DFT (r2SCAN) run on Nb₂WRe₅ (Imm2, no. 44) finished: density = 17.29 g/cm³, mean nearest-neighbor separation = 2.687 Å, lattice parameter a = 3.140 Å, lattice parameter b = 4.424 Å, cell length c = 17.98 Å, ⟨d⟩ from the Re site to its 8 NNs = 2.730 Å
hybrid DFT (HSE06) run on MgAg₂SiTe₄ (I-42m, no. 121), -1% strain applied along the [110] axis finished: cell volume per atom = 31.2 Å³ per atom
DFT (r2SCAN) run on SrCuSi2 (Cmcm) finished: density = 4.495 g/cm³, mean nearest-neighbor separation = 2.601 Å, lattice parameter a = 4.328 Å, lattice parameter b = 17.57 Å, cell length c = 4.029 Å, ⟨d⟩ from the Cu site to its 5 NNs = 2.455 Å
SevenNet-0 (machine-learned potential) run on Ca₃SnO₅ (I4/mcm, no. 140) (remark: without LO-TO splitting) finished: ω_max(Γ) = 718 cm^-1
DFT (PBEsol) run on TiNbV₂N₄ (P4/mmm, no. 123), -2% (110) biaxial strain finished: cell volume per atom = 9.0 Å³ per atom
MACE-MPA-0 (machine-learned potential) run on Ru₂Co₃PtAl₂ (Pmmm, no. 47) finished: lowest zone-centre optic mode frequency (negative when imaginary) = 81.04 cm^-1
DFT (PBEsol) run on tetragonal CaTiO₃ (I4/mcm, no. 140), +2.4% strain applied along the [100] axis (remark: doubtful) finished: direction-averaged hole mass mh (harmonic mean) = 1.956 mₑ
DFT (PBEsol) run on Ta₅Mn₄Ni (P4/mmm, no. 123) finished: elastic stiffness c44 = 77.08 GPa, Voigt-Reuss-Hill Poisson ratio ν_VRH = 0.343, longitudinal wave velocity of the polycrystalline aggregate = 5.103 km s⁻¹, transverse elastic wave velocity in the polycrystal = 2.493 km s⁻¹, Debye characteristic temperature from elastic data = 346.6 K
DFT (r2SCAN) run on ScAlN2 (Cm) finished: calculated band gap = 0.96 eV
DFT-LDA run on SnHfS₂Se₂ (C2/m, no. 12) finished: N(E) within ~0.2 eV of EF = 0.227 states/eV per atom
DFT (PBEsol) run on Sc3Pd2Cu (P-3m1), on the lattice of Sc3Au2Cu finished: elastic stiffness c33 = 139.2 GPa, elastic stiffness c44 = 32.18 GPa, Voigt-Reuss-Hill Poisson ratio ν_VRH = 0.328, longitudinal wave velocity of the polycrystalline aggregate = 4.636 km s⁻¹, transverse elastic wave velocity in the polycrystal = 2.346 km s⁻¹, Debye characteristic temperature from elastic data = 297.6 K
r2SCAN+rVV10 run on VRu₅ZrN₇ (R3m, no. 160) (remark: doubtful: it includes the strain energy of another functional's geometry) finished: enthalpy of formation = -0.06 eV atom⁻¹
HISS run on Kr (Im-3m), at 2 GPa finished: calculated band gap = 9.47 eV; vs measured: Kr (Fm-3m) at ambient pressure: band gap 11.59 eV
hybrid DFT (HSE06) run on MgCd₂Zn₂O₅ (I-4m2, no. 119), -1.6% (001) biaxial strain finished: calculated band gap = 1.90 eV
DFT (r2SCAN) run on 6H-ZnS (P63mc) finished: direction-averaged hole mass mh (harmonic mean) = 0.440 mₑ; vs measured: ZnS (phase not stated): hole mass 0.59 m_e
MS-B86bl run on In₄Bi₃Sb (I4mm, no. 107) finished: cell volume per atom = 29.8 Å³ per atom
DFT (PBEsol) run on Hf₄N₂O₅ (I4cm, no. 108) finished: lowest zone-centre optic mode frequency (negative when imaginary) = 97.52 cm^-1, average high-frequency dielectric constant = 6.051, directionally averaged long-wavelength refractive index = 2.460, birefringence (ne − no) = -0.007
PET-OMat-S (machine-learned potential) run on Pb3SnS4 (Cmmm), at 6 GPa finished: cell volume per atom = 24.1 Å³ per atom
DFT (PBEsol) run on Al2PSb (I-42d), -0.8% uniaxial strain along [100] finished: direction-averaged hole mass mh (harmonic mean) = 0.313 mₑ, E_strained − E_unstrained = 0.335 meV atom⁻¹, uniaxial normal stress (compression negative) = -0.523 GPa
DFT (PBEsol) run on NbMo₄Co (F-43m, no. 216), with the lattice vectors of NbFe₄Co finished: mean nearest-neighbor separation = 2.446 Å, ⟨d⟩ from the Mo site to its 6 NNs = 2.318 Å
hybrid DFT (HSE06) run on Ga2ScB2N5 (R3m), on the lattice of Ga2AlB2N5 finished: calculated band gap = 3.45 eV
SevenNet-l3i5 (machine-learned potential) run on Cu5AuSn2 (Amm2), -1.5% biaxial strain in the (001) plane finished: E_strained − E_unstrained = 1.302 meV atom⁻¹, mean biaxial stress (tension positive) = -0.844 GPa
PBEsol+DMFT run on InCrO₂ (C2/m, no. 12), -1.5% (010) biaxial strain finished: largest local d moment surviving at long times in the paramagnet = 2.917 μB, max. instantaneous d moment = 3.060 μB
DFT (PBEsol) run on CaLaIr₃Rh (R-3m, no. 166) finished: N(E) within ~0.4 eV of EF = 0.808 states/eV per atom